Q: What does AM05 give for 4H-silicon carbide (remark: doubtful: it includes the strain energy of another functional's geometry)?
A: The ΔH_f is -0.26 eV atom⁻¹.
As measured, it has a formation enthalpy of -66.6 kJ/mol (4H).

Task: estimate the SCAN result for B4P3N in P-43m.
Answer: ΔH_f -0.36 eV atom⁻¹

Task: estimate the r2SCAN meta-GGA result for a rock-salt potassium fluoride(001) slab (16.3 Å thick film).
Answer: calculated electronic band gap 5.98 eV
Experimentally, bulk KF (Fm-3m) has a band gap of 10.9 eV.

Q: What does DFT (PBEsol) give for the (110) face of C (carbon) in Fd-3m (H-terminated 15.1 Å slab)?
A: The slab thickness between the outermost non-H nuclei is 13.78 Å and the smallest separation between two non-hydrogen atoms is 1.519 Å.

Task: estimate the DFT (PBE) result for a rock-salt zirconium mononitride(001) slab in Fm-3m (6.9 Å thick film).
Answer: mean density of states in a window of roughly ±0.2 eV centred on E_F 0.325 states/eV per atom

Q: What does DFT-LDA give for a NbVC(11-20) slab in P3m1 (4.5 Å thick film)?
A: The mean density of states in a window of roughly ±0.2 eV centred on E_F is 0.888 states/eV per atom.

Q: What does r2SCAN meta-GGA give for the neutral Zn vacancy (V_Zn) (site 1 of 2) in MgZn2O3 in P6_3mc (48-atom supercell, referenced to the pure elements)?
A: The ΔE_f is 6.17 eV.

Task: estimate the DFT (PBEsol) result for a (100) film of HfO2 (hafnia) (thickness: approx. 9 Å).
Answer: ionization potential 5.11 eV

Task: estimate the PW91 result for a (001) film of TiMo (~10 Å thick ({211} of the parent cubic lattice)).
Answer: mean density of states in a window of roughly ±0.2 eV centred on E_F 1.346 states/eV per atom

Q: What does DFT (PBE) give for the neutral Al vacancy (V_Al) in Hf5Al2C3 in R-3m (30-atom host supercell)?
A: The mean outward relaxation of the nearest neighbours around the defect is 0.002 Å and the largest host-atom relaxation distance is 0.050 Å.

Q: What does SCAN give for a hcp copper(0001) slab in P6_3/mmc (8.3 Å thick film) (remark: doubtful: it includes the strain energy of another functional's geometry)?
A: The specific surface energy is 1.56 J m⁻².
In the lab, Cu (Fm-3m) shows a mean surface energy of 1.65 J/m².

Task: estimate the DFT (PBEsol) result for the neutral Na vacancy (V_Na) (3-fold site) in Na6GeSe in P-6m2 (24-atom host supercell).
Answer: mean density of states in a window of roughly ±0.4 eV centred on E_F 0.222 states/eV per atom